Computed values

## wurtzite MgSe (P6₃mc), Ca_{Mg}, on 1 of 18 sublattice sites
PBEsol results
calculated width of the largest electronic gap close to EF: 2.510 eV
calculated HOMO-LUMO energy gap ΔEHL: 2.510 eV
experiment: undoped MgSe (zinc blende, F-43m): band gap 4.05 eV (300 K)

## In3Ga2Al3As8 (P222), Sn substituting for In (site 2 of 3), 1 in 6
HSE06 results
calculated width of the largest electronic gap close to EF: 1.070 eV
calculated HOMO-LUMO energy gap ΔEHL: 0.000 eV

## N₃NbSr₂ (C2/c), P_{N} (site 3 of 4), on 1 of 12 sublattice sites
DSH results
calculated width of the largest electronic gap close to EF: 3.373 eV
calculated HOMO-LUMO energy gap ΔEHL: 3.373 eV

## Cd₅Se₅TeZn (Pmm2), V_{Cd}⁰ (site 3 of 5), 24-atom supercell
DD-RSH-CAM results
calculated width of the largest electronic gap close to EF: 2.120 eV
calculated HOMO-LUMO energy gap ΔEHL: 2.120 eV

## scheelite-type O₄ScV, Re_{V}, on 1 of 8 sublattice sites
HSE06 results
calculated width of the largest electronic gap close to EF: 1.740 eV
calculated HOMO-LUMO energy gap ΔEHL: 1.418 eV
cell spin magnetic moment: 2 μB
largest single-site spin moment (m_max): 0.957 μB
experiment: undoped O4ScV (I41/amd): optical gap 3.49 eV (77 K, lowest band of the luminescence excitation spectrum)

## CdS (R3m), Se_{S} (site 3 of 3), on 1 of 12 sublattice sites
sX-LDA results
calculated width of the largest electronic gap close to EF: 1.679 eV
calculated HOMO-LUMO energy gap ΔEHL: 1.679 eV
experiment: undoped CdS (P63mc): band gap 2.45 eV (298 K)

## rhombohedral AlLaO₃ (R-3c), As_{O}, on 1 of 24 sublattice sites
LC-ωPBE results
remark: doubtful
calculated width of the largest electronic gap close to EF: 6.202 eV
experiment: undoped AlLaO3 (perovskite, R-3c): band gap 5.6 eV

## cubic BAs (F-43m), In substituting for B, 1 in 27
LAK results
calculated width of the largest electronic gap close to EF: 1.488 eV
calculated HOMO-LUMO energy gap ΔEHL: 1.488 eV
experiment: undoped BAs (zincblende, F-43m): band gap 1.82 eV